First-principles data

CsCl-type LiAg (space group Pm-3m); PET-OMat-S (machine-learned potential); formation enthalpy -0.23 eV atom⁻¹
CaIn2Se4 (space group I-4); r2SCAN; calculated band-gap energy 1.96 eV
β-Si3N4 (space group P63/m), at 10 GPa; PBEsol; volume 10.1 Å³/atom; vs experimental value: Si3N4 (P63/m) at ambient pressure: volume 10.39 Å³/atom (150 K, diffraction)
Li2TaNbO6 (space group R3), +2% biaxial strain in the (0001) plane; PBEsol; conduction-band effective mass 1.21 mₑ
CrVCN (space group R3m); PBE; magnetic moment per atom 0.41 μB per atom
CaPd5 (space group P6/mmm); PBEsol; volume 17.5 Å³/atom; vs experimental value: volume 16.15 Å³/atom (diffraction)
ScInO3 (space group Cm); r2SCAN (remark: doubtful: it includes the strain energy of another functional's geometry); formation enthalpy -2.79 eV atom⁻¹
NiPdSi2 (space group P21), at 12 GPa; PBEsol; volume 11.9 Å³/atom
AsSbSeTe2, two-dimensional structure; PBE; CBM depth below vacuum 4.28 eV
Rb2ThF6 (space group P-62m), on the lattice of K2ThF6; r2SCAN; mean nearest-neighbour distance 2.399 angstrom; mean Rb-site bond distance (CN = 9) 2.786 angstrom
Ti6BSi2 (space group P-62m); PBE; electronic density of states near the Fermi level (within about 0.2 eV) 0.663 states/eV per atom
Ba2AuInCl8 (space group P4mm); PBE+D3(BJ); D_calc 4.153 g/cm³; mean nearest-neighbour distance 2.719 angstrom; a-axis length 5.012 angstrom; lattice constant c 13.85 angstrom; mean In-site bond distance (CN = 5) 2.525 angstrom